## CsLi2TeCl [I4mm]
LDA (VWN) results
computed band gap: 2.34 eV

## ZnCd₄Te₅ [R3m, rhombohedral]
PBEsol results
computed band gap: 0.64 eV
measured: Cd0.8Zn0.2Te (alloy, F-43m): optical gap = 1.57 eV (300 K, transmission cut-on energy, optical transmission)

## Sr₄SeTe₃ [Cmmm, orthorhombic]
HISS+SOC results
computed band gap: 2.50 eV

## Cu₃Ir₂Mo₃ [Amm2, orthorhombic]
HSE06 results
computed band gap: 0.00 eV

## Ag2ZnSiS4 [Pmn21], -2% biaxial strain in the (001) plane
PBEsol+D3 results
computed band gap: 1.63 eV
measured: unstrained Ag2ZnSiS4 (Pc): optical gap = 3.28 eV

## La5Ag [P4/mmm], +3% biaxial strain in the (110) plane
MS-B86bl results
computed band gap: 0.00 eV

## RuO₂ [Pnnm, orthorhombic], cell parameters taken from RuN₂
HSE06 results
computed band gap: 0.00 eV
measured: unstrained RuO2 (P42/mnm): band gap = 0 eV (a metal, no gap)

## Ru2PtNi [Pmm2]
HSE12s+SOC results
computed band gap: 0.00 eV